Simulation summary

ScAlN2 (space group P3m1), (11-20) surface, 8.3 Å film | PBEsol | electron affinity 2.18 eV
Sn2SiGe3 (space group Cm), (010) surface, 8.5 Å film, hydrogen-capped | PBE | electron affinity 3.67 eV
In₂CTe (space group R3m, rhombohedral), (11-20) face, 8.0 Å film | r2SCAN | electron affinity 4.23 eV
PdPtSe2S2, sheet | r2SCAN | electron affinity 4.06 eV
lead tin selenide (PbSnSe₂) (space group R-3m, rhombohedral), (11-20) face, 8.5 Å film | PBEsol | electron affinity 3.81 eV
HgS (space group P63mc), (10-10) surface, 10.8 Å film | HSE06 | electron affinity 4.75 eV
Ga₂AsSb (space group R3m, rhombohedral), (11-20) face, 6.3 Å film | PBEsol | electron affinity 4.76 eV
3R-molybdenum diselenide, two-dimensional structure, 4 layers | SCAN (remark: doubtful) | electron affinity 4.22 eV
orthorhombic germanium monosulfide, two-dimensional structure, 3 layers | PBE0@PBE | electron affinity 2.98 eV; vs measured: GeS (Pnma): electron affinity = 4.11 eV (photoemission ionisation energy minus band gap)
orthorhombic tridymite (SiO2) (space group C2221), (110) surface, 4.4 Å film | r2SCAN+D3(BJ) | electron affinity 2.52 eV; vs measured: SiO2 (phase not stated): electron affinity = 0.9 eV
Mg₃SSeTe (space group P3m1, trigonal), (11-20) face, 10.6 Å film | PBE | electron affinity 3.34 eV
GeTe (germanium monotelluride), (10-10) thin film, about 7 Å thick | PBEsol | electron affinity 4.17 eV
RbGeCl₃ (rubidium germanium chloride) (space group P2₁/m, monoclinic), (100) face, 5.5 Å film | PBE+D3(BJ) | electron affinity 2.24 eV
6H-lead(II) iodide, two-dimensional structure, 2 layers | LDA | electron affinity 4.20 eV
CeO₂ (cerium dioxide) (space group I4₁/amd, tetragonal), (100) face, 4.2 Å film | revPBE+D3(BJ) | electron affinity 3.98 eV; vs measured: CeO2 (Fm-3m): electron affinity = 4 eV (from conduction band minimum versus vacuum)
ZrO₂ (zirconium dioxide) (space group Pnma, orthorhombic), (010) face, 8.0 Å film | PBEsol | electron affinity 2.66 eV; vs measured: ZrO2 (phase not stated): electron affinity = 2.5 eV
SnSiO₄ (space group P-42₁m, tetragonal), (100) face, 6.7 Å film | PBEsol | electron affinity 5.80 eV
TeCrO₆ (space group Pm, monoclinic), two-dimensional structure, 1 layer | PBE (remark: doubtful) | electron affinity 6.97 eV
gallium aluminum arsenide (Ga₂AlAs₃) (space group Cmc2₁, orthorhombic), (010) face, 10.4 Å film | HSE06@PBE | electron affinity 3.54 eV
Si₂CGe (space group P3m1, trigonal), (11-20) face, 6.8 Å film | LDA | electron affinity 4.58 eV
InP (indium(III) phosphide), (110) face, 6.3 Å film | HSE06@PBE | electron affinity 4.34 eV; vs measured: electron affinity = 4.4 eV ((110) face, derived from the photoelectric threshold)
wurtzite magnesia (space group P6₃mc, hexagonal), (11-20) face, 6.6 Å film | PBEsol | electron affinity 2.63 eV; vs measured: MgO (Fm-3m): electron affinity = 1 eV
alpha-HgI2 (space group P42/nmc), sheet, 1 layer | r2SCAN+D3(BJ) | electron affinity 4.19 eV
tolbachite (cupric chloride) (space group C2/m, monoclinic), two-dimensional structure, 3 layers | PBE+D3(BJ) | electron affinity 6.47 eV